CdCl2-type NiCl2 [R-3m], +2% biaxial strain in the (0001) plane / r2SCAN meta-GGA / maximum local spin moment: 1.608 μ_B; vs experiment: unstrained NiCl2 (R-3m): ordered moment = 2.11 μB (for Ni)
K$_{2}$MoCl$_{6}$ (potassium hexachloromolybdate(IV)) [Fm-3m, No. 225] / HSEsol / maximum local spin moment: 1.766 μ_B
MnFeO$_{3}$ [R3c, No. 161] / TPSS (remark: not the ground state) / maximum local spin moment: 3.591 μ_B
GdPt2Sn2 [P4/nmm] / PBE+U / maximum local spin moment: 6.940 μ_B
ZnFeGaO$_{4}$ [Imma, No. 74] / PBE+U / maximum local spin moment: 4.300 μ_B
FeAl$_{2}$F$_{9}$ [P-3m1, No. 164], -2% biaxial strain in the (0001) plane / DFT (PBE) / maximum local spin moment: 4.186 μ_B / mean in-plane normal stress in the tension-positive convention: -3.293 GPa
In$_{3}$V$_{5}$O$_{14}$ [P31m, No. 157] / r2SCAN meta-GGA / maximum local spin moment: 0.000 μ_B
spinel zinc thiochromite, spins ferromagnetic / TASK / maximum local spin moment: 3.036 μ_B
RbSrFeO$_{3}$ [Cmce, No. 64] / PBE+U / maximum local spin moment: 4.110 μ_B
L11 NiCu [R-3m, No. 166], -3.6% biaxial strain in the (0001) plane, other dimensions held / r2SCAN meta-GGA (remark: doubtful) / maximum local spin moment: 0.293 μ_B
HgFeO2 [Fddd] / PBE+U / maximum local spin moment: 3.730 μ_B
In$_{4}$TiAlAs$_{5}$P [Cm, No. 8] / DFT (PBE) / maximum local spin moment: 0.759 μ_B
Na$_{7}$GdIn$_{4}$ [C222$_{1}$, No. 20] / PBE+U / maximum local spin moment: 7.130 μ_B
CrSBr (chromium thiobromide) [Pmmn, No. 59], spins alternating (010) planes / r2SCAN meta-GGA / maximum local spin moment: 2.817 μ_B; vs experiment: CrSBr (orthorhombic FeOCl-type, Pmmn): ordered moment = 3.09 μB (for Cr, 1.8 K, neutron powder diffraction)
CuFeF$_{4}$ [Cmmm, No. 65] / rSCAN / maximum local spin moment: 4.002 μ_B
BiNiO3 [R3c], spins ferromagnetic / DFT-LDA (remark: doubtful) / maximum local spin moment: 0.229 μ_B; vs experiment: BiNiO3 (P-1): ordered moment = 1.76 μB (for Ni, 5 K, neutron powder diffraction)
CuCrS2 [R3m], +1% biaxial strain in the (0001) plane / DFT-LDA / maximum local spin moment: 2.778 μ_B; vs experiment: unstrained CuCrS2 (R3m): ordered moment = 2.37 μB (for Cr, by neutron diffraction)
K$_{2}$NaNi$_{2}$F$_{7}$ [I4/mmm, No. 139] / PBE+U / maximum local spin moment: 1.820 μ_B
MnTe (manganese monotelluride) [Cmc2$_{1}$, No. 36], +0.75% uniaxial strain along [010] / DFT (PBEsol) / maximum local spin moment: 4.035 μ_B; vs experiment: unstrained MnTe (NiAs type, P63/mmc): ordered moment = 5 μB (for Mn)
VNi4ZnO8 [F-43m] / r2SCAN meta-GGA / maximum local spin moment: 1.470 μ_B
CoZnAgF6 [P-31c] / PBE+U / maximum local spin moment: 2.890 μ_B
MnBr$_{2}$ (manganous bromide) [C2/m, No. 12], at 1 GPa / r2SCAN+rVV10 / maximum local spin moment: 4.486 μ_B; vs experiment: MnBr2 (trigonal, P-3m1) at ambient pressure: ordered moment = 5 μB (for Mn, 1.35 K)
HMnO$_{2}$ [I4/m, No. 87] / r2SCAN meta-GGA / maximum local spin moment: 3.775 μ_B / total energy with respect to the P21/c structure: 79.00 meV per atom
Cr$_{2}$SbTe [P-6m2, No. 187], -2.4% biaxial strain in the (0001) plane / HSE06 hybrid DFT / maximum local spin moment: 3.741 μ_B